| Formula | Symmetry | Case | Method | Remark | Computed Eg [eV] | experiment |
|---|---|---|---|---|---|---|
| cubic BaF3In | Pm-3m | - | DFT (PBE) | - | 0.00 | - |
| HfNbCrN3 | P3m1 | - | DFT (PBE) | - | 0.00 | - |
| orthorhombic Pb2Se3Zn | Immm | - | DFT (PBE) | - | 0.00 | - |
| rhombohedral GeO6SnZn2 | R3 | +2.4% isotropic strain within the (0001) plane | HSE06@PBE | - | 3.57 | - |
| 8H-silicon carbide | P63mc | -0.8% isotropic strain within the (0001) plane | GFN1-xTB (tight binding) | - | 2.12 | unstrained SiC (8H, P63mc): band gap = 2.86 eV (indirect, exciton gap) |
| orthorhombic Ir5PtW6 | Pmm2 | pressure: 5 GPa | revTPSS | - | 0.00 | - |
| tetragonal PTO | P4mm | (100) plane strained biaxially by +1.5%, remaining dimensions unchanged | PBE0 | - | 3.65 | - |
| orthorhombic stannous oxide | Pmn21 | applied [001]–[100] shear of +1.5% | HSE06@PBE | - | 2.00 | unstrained SnO (P4/nmm): band gap = 0.7 eV (indirect, optical absorption) |
| Ge2S4Se3Sn2Te | - | isolated sheet | HSE03 | doubtful: the step to a band edge, which was taken from another method's bands, may not hold here | 0.00 | - |
| hexagonal SSeV | P-6m2 | FM ordering | PBE+D3(BJ) | - | 0.00 | - |
| zinc-blende gallium(III) phosphide | - | - | hybrid DFT (HSE06) | - | 2.25 | band gap = 2.26 eV (300 K) |
| tetragonal KLiN2Sn | P-4m2 | -0.5% isotropic strain within the (100) plane | GW (G0W0@PBEsol) | - | 1.31 | - |
| trigonal titanium(IV) sulfide | P-3m1 | - | LAK | doubtful: so small a gap may close between the k-points | 0.07 | band gap = 0.3 eV (CdI2 type, single crystal) |
| tetragonal ordered AlP0.6As0.4 | I-4m2 | -0.75% isotropic strain within the (110) plane | HSEsol | - | 1.99 | - |
| Al | Fm-3m | +2% uniaxial strain along [111], other dimensions held | DFT (PBEsol) | - | 0.00 | unstrained Al (Fm-3m): band gap = 0 eV (a metal, no gap) |
| trigonal ordered Hf0.5Zr0.5S2 | P-3m1 | +3% isotropic strain within the (0001) plane | GW (G0W0@PBE) | - | 1.72 | - |